First-principles data

Task: estimate the SCAN result for AgGeRh2 (Pm-3m, no. 221) (remark: doubtful: it includes the strain energy of another functional's geometry).
Answer: heat of formation -0.21 eV per atom

Task: estimate the r²SCAN+D3(BJ) result for C14H12F12I2N2 (P-1, no. 2) (P = 6 GPa).
Answer: volume per atom 9.2 Å3/atom
In experiments on C14H12F12I2N2 (P-1) at ambient pressure, the volume is 12.08 Å³/atom (90 K, diffraction).

Task: estimate the HSE06+D3 result for C28H32ZnO9 (C2, no. 5).
Answer: mass density 1.526 g cm⁻³, mean nearest-neighbour distance 1.142 angstrom, lattice constant a 29.49 angstrom, lattice parameter b 5.773 angstrom, c 7.418 angstrom and interaxial angle β in the conventional cell 95.44 degrees

Task: estimate the HSE06 result for β-germanium telluride.
Answer: energy at which optical absorption first reaches 10 per micrometre 0.792 eV, reflectance at 589 nm 80.59 %, refractive index at 589 nm 2.870, extinction coefficient k at 589 nm 6.645, refractive index at 193 nm 1.661 and extinction coefficient k at 193 nm 1.250
Experimentally, GeTe (R3m) has a refractive index of 6 (polycrystal, 298 K, zero-frequency limit, electronic part only).

Q: What does MS-PBEl give for BCuTi (P-3m1, no. 164) (+1.5% (0001) biaxial strain) (remark: doubtful: the average over energy may be far from the value at the Fermi level itself, and can even change the other way)?
A: The density of states within about 0.2 eV of the Fermi energy is 0.418 states/eV per atom.

Q: What does r²SCAN+D3(BJ) give for C6H14P4O4Te2 (P-1) (-1.2% biaxial strain in the (001) plane)?
A: The hole effective mass (harmonic mean over directions) is 1.907 mₑ.

Q: What does r2SCAN give for Cd3SeTe2 (P-3m1)?
A: The volume per atom is 26.4 Å3/atom.

Q: What does PBEsol give for paramontroseite vanadium dioxide (-1.6% (010) biaxial strain)?
A: The density of states within about 0.4 eV of the Fermi energy is 0.515 states/eV per atom, the spin polarisation near the Fermi level is 84.60 %, the maximum local spin moment is 0.765 μB, the energy difference ΔE with respect to the unstrained lattice is 2.876 meV/atom and the mean in-plane normal stress in the tension-positive convention is -2.792 GPa.